1. Hf<sub>3</sub>P<sub>4</sub> (C2/m): SOGGA11 formation energy -1.2 eV/atom
2. BaMn<sub>2</sub>Sn<sub>2</sub> (I4/mmm): optB86b-vdW magnetic moment 0.0 μB/atom
3. MoRu<sub>6</sub>Co<sub>3</sub> (P3m1), +3% biaxial strain in the (10-10) plane: r²SCAN (remark: doubtful: the cells may differ in a second way, such as a distortion that only some of them made, so their differences needn't come from the stated change) density of states within about 0.2 eV of the Fermi level 0.878 states/eV per atom, spin polarisation near the Fermi level -20.30 %, largest spin moment on one atom 2.082 μB
4. SiC (P3m1), +2% uniaxial strain along [1-100], other dimensions held: DFT-LDA hole mass (harmonic mean over directions) 0.567 m_e, energy relative to the unstrained cell 6.365 meV/atom, uniaxial stress, positive in tension 9.938 GPa [measured: SiC (6H, P63mc): hole mass = 1 m_e (p-type, Hall measurements)]
5. wurtzite InP (P63mc): HSE calculated smallest direct gap 1.474 eV, hole mass (harmonic mean over directions) 0.228 m_e [measured: InP (P63mc): band gap = 1.42 eV (nanostructure, 300 K, photoluminescence), hole mass = 0.81 m_e (nanostructure, along c, magneto-photoluminescence up to 29 T)]
6. C<sub>4</sub>H<sub>3</sub>P<sub>3</sub> (Pc): rVV10 volume 15 Å³/atom
7. BiAlBr6 (R-3): GGA-PBEsol median energy of the optical transitions 4.489 eV
8. post-aragonite CaCO<sub>3</sub>, at 2 GPa: r²SCAN (remark: doubtful) hole mass (harmonic mean over directions) 1.404 m_e